Computed values

At the HSE06+D3 level, C6H16CoN10O8 [#2] (biaxially strained by +1.2% in the (001) plane) shows a unit cell dimension a of 6.133 angstrom, a lattice parameter b of 6.532 angstrom, a unit-cell edge length c of 9.395 angstrom, a mass per unit volume of 1.932 g/cm³, a mean nearest-neighbor separation of 1.148 angstrom and a shortest O nearest-neighbour distance of 0.973 angstrom.

At the r2SCAN meta-GGA level, TlGeTe3 [#11] (remark: doubtful: the cell's symmetry or starting geometry may have kept it from a lower structure) shows a unit cell dimension a of 5.676 angstrom, a lattice parameter b of 4.330 angstrom, a unit-cell edge length c of 12.98 angstrom, a mass per unit volume of 6.889 g/cm³, a mean nearest-neighbor separation of 2.852 angstrom and a lattice angle β of the conventional cell of 94.11 deg.

At the r2SCAN meta-GGA level, YCu2Si [#63] shows a unit cell dimension a of 3.986 angstrom, a lattice parameter b of 10.06 angstrom, a unit-cell edge length c of 6.489 angstrom, a mass per unit volume of 6.232 g/cm³ and a mean nearest-neighbor separation of 2.563 angstrom.

According to HSE06 hybrid DFT, Ga3Al2P4As [#160] (biaxially strained by +1.5% in the (0001) plane) has a unit cell dimension a of 3.952 angstrom, a unit-cell edge length c of 47.38 angstrom, a mass per unit volume of 3.591 g/cm³, a mean nearest-neighbor separation of 2.380 angstrom, a shortest Ga nearest-neighbour distance of 2.370 angstrom and a maximum distance from Ga to its first-shell neighbors of 2.456 angstrom.

At the r2SCAN meta-GGA level, LaSc3Co4Ge2Si2 [#107] (biaxially strained by -2% in the (001) plane) shows a unit cell dimension a of 5.341 angstrom, a unit-cell edge length c of 14.06 angstrom, a mass per unit volume of 5.885 g/cm³, a mean nearest-neighbor separation of 2.460 angstrom, a shortest Si nearest-neighbour distance of 2.276 angstrom and a maximum distance from Si to its first-shell neighbors of 2.290 angstrom.

Experimentally, Bi2O2S (Pnnm) has a = 3.874 Å (X-ray diffraction, on the paper's own axes). According to DFT (PBEsol), Bi2O2S [#58] has a unit cell dimension a of 3.822 angstrom, a lattice parameter b of 11.91 angstrom, a unit-cell edge length c of 3.820 angstrom, a mass per unit volume of 9.209 g/cm³ and a mean nearest-neighbor separation of 2.452 angstrom.

According to DFT (PBEsol), RhCo2Ni [Pmm2] (-0.75% biaxial strain in the (001) plane) has a unit cell dimension a of 2.532 angstrom, a lattice parameter b of 4.031 angstrom, a unit-cell edge length c of 4.412 angstrom, a mass per unit volume of 10.31 g/cm³, a mean nearest-neighbor separation of 2.472 angstrom and a shortest Co nearest-neighbour distance of 2.459 angstrom.

When Sr2NF (Fd-3m) is measured, a = 10.692 Å (single crystal, single-crystal X-ray diffraction). According to HSE06 hybrid DFT, Sr2NF [#227] has a unit cell dimension a of 10.68 angstrom, a mass per unit volume of 4.547 g/cm³ and a mean nearest-neighbor separation of 2.622 angstrom.

Experiment gives H2V2O5 (C2/m) a = 12.208, b = 2.997, c = 4.84 Å (nanostructure, powder X-ray diffraction, on the paper's own axes). According to r2SCAN meta-GGA, H2V2O5 [C2/m] (+2.4% biaxial strain in the (001) plane) has a unit cell dimension a of 12.27 angstrom, a lattice parameter b of 2.946 angstrom, a unit-cell edge length c of 4.857 angstrom, a mass per unit volume of 3.480 g/cm³, a mean nearest-neighbor separation of 1.392 angstrom and a shortest O nearest-neighbour distance of 1.011 angstrom.

In the lab, Gd2O3 (cubic, Ia-3) shows a density of 7.65 g/cm³ (theoretical density). At the DFT (PBEsol) level, A-type Gd2O3 shows a unit cell dimension a of 3.706 angstrom, a unit-cell edge length c of 5.835 angstrom, a mass per unit volume of 8.675 g/cm³, a mean nearest-neighbor separation of 2.299 angstrom, a shortest O nearest-neighbour distance of 2.229 angstrom and a maximum distance from O to its first-shell neighbors of 2.581 angstrom.

At the DFT (PBEsol) level, Co8Pt3 [#12] shows a unit cell dimension a of 8.077 angstrom, a lattice parameter b of 3.606 angstrom, a unit-cell edge length c of 9.258 angstrom, a mass per unit volume of 13.51 g/cm³, a mean nearest-neighbor separation of 2.525 angstrom and a lattice angle β of the conventional cell of 105.6 deg.

According to HSE06 hybrid DFT, Cs2PbHgCl6 [I4/mmm] has a unit cell dimension a of 7.795 angstrom, a unit-cell edge length c of 11.04 angstrom, a mass per unit volume of 4.389 g/cm³ and a mean nearest-neighbor separation of 2.935 angstrom.

When unstrained As (α (A7), R-3m) is measured, a = 3.76, c = 10.55 Å (hexagonal axes). When unstrained As (α, rhombohedral, R-3m) is measured, the density is 5.778 g/cm³. According to r2SCAN+D3(BJ), gray As [R-3m] (+2% uniaxial strain along [1-100]) has a unit cell dimension a of 3.807 angstrom, a unit-cell edge length c of 10.52 angstrom, a mass per unit volume of 5.731 g/cm³, a mean nearest-neighbor separation of 2.509 angstrom, a shortest As nearest-neighbour distance of 2.509 angstrom and a maximum distance from As to its first-shell neighbors of 2.546 angstrom.

According to DFT (PBEsol), FeCo9Ni2 [#156] has a unit cell dimension a of 2.458 angstrom, a unit-cell edge length c of 23.98 angstrom, a mass per unit volume of 9.318 g/cm³ and a mean nearest-neighbor separation of 2.436 angstrom.

According to r2SCAN+rVV10, TiSn3S4Se4 [#6] (uniaxially strained by -3% along [010]) has a unit cell dimension a of 6.504 angstrom, a lattice parameter b of 3.571 angstrom, a unit-cell edge length c of 12.29 angstrom, a mass per unit volume of 4.933 g/cm³, a mean nearest-neighbor separation of 2.554 angstrom and a shortest Ti nearest-neighbour distance of 2.407 angstrom.

According to HSE06 hybrid DFT, Cs2Sr2PAs [#99] has a unit cell dimension a of 5.432 angstrom, a unit-cell edge length c of 8.211 angstrom, a mass per unit volume of 3.749 g/cm³, a mean nearest-neighbor separation of 3.254 angstrom, a shortest Cs nearest-neighbour distance of 3.577 angstrom and a maximum distance from Cs to its first-shell neighbors of 3.607 angstrom.

At the DFT (PBEsol) level, Fe2Co [#164] (biaxially strained by -2.4% in the (0001) plane) shows a unit cell dimension a of 3.859 angstrom, a unit-cell edge length c of 2.476 angstrom, a mass per unit volume of 8.869 g/cm³, a mean nearest-neighbor separation of 2.375 angstrom, a shortest Co nearest-neighbour distance of 2.375 angstrom and a maximum distance from Co to its first-shell neighbors of 2.476 angstrom.

At the DFT (PBEsol) level, MnTcF6 [#225] (nonmagnetic calculation) shows a unit cell dimension a of 7.655 angstrom, a mass per unit volume of 3.952 g/cm³ and a mean nearest-neighbor separation of 1.882 angstrom.

According to HSE06 hybrid DFT, FeSeO [P21/c] (at 10 GPa) has a unit cell dimension a of 5.236 angstrom, a lattice parameter b of 5.132 angstrom, a unit-cell edge length c of 5.251 angstrom, a mass per unit volume of 7.313 g/cm³, a mean nearest-neighbor separation of 1.891 angstrom and a shortest O nearest-neighbour distance of 1.835 angstrom.

According to DFT (PBEsol), CoAuAgIn [I-4m2] has a unit cell dimension a of 4.538 angstrom, a unit-cell edge length c of 6.228 angstrom, a mass per unit volume of 12.39 g/cm³, a mean nearest-neighbor separation of 2.752 angstrom, a shortest In nearest-neighbour distance of 2.752 angstrom and a maximum distance from In to its first-shell neighbors of 3.209 angstrom.

At the r2SCAN meta-GGA level, Ga3BP4 [I-42m] (at 6 GPa) shows a unit cell dimension a of 5.135 angstrom, a unit-cell edge length c of 20.44 angstrom, a mass per unit volume of 4.237 g/cm³, a mean nearest-neighbor separation of 2.110 angstrom, a shortest P nearest-neighbour distance of 1.986 angstrom and a maximum distance from P to its first-shell neighbors of 2.005 angstrom.

According to DFT (PBEsol), LiLu2FeO6 [#148] (parallel spin configuration) has a unit cell dimension a of 5.331 angstrom, a unit-cell edge length c of 12.25 angstrom, a mass per unit volume of 8.404 g/cm³ and a mean nearest-neighbor separation of 1.918 angstrom.

At the DFT (PBEsol) level, CoRuNi2 [#25] (ordered, space group P4mm) shows a unit cell dimension a of 2.535 angstrom, a lattice parameter b of 7.598 angstrom, a unit-cell edge length c of 6.934 angstrom, a mass per unit volume of 10.35 g/cm³ and a mean nearest-neighbor separation of 2.465 angstrom.

According to r2SCAN meta-GGA, Sr6IrO [#162] has a unit cell dimension a of 7.229 angstrom, a unit-cell edge length c of 7.117 angstrom, a mass per unit volume of 3.784 g/cm³, a mean nearest-neighbor separation of 2.706 angstrom, a shortest Ir nearest-neighbour distance of 2.866 angstrom and a maximum distance from Ir to its first-shell neighbors of 2.866 angstrom.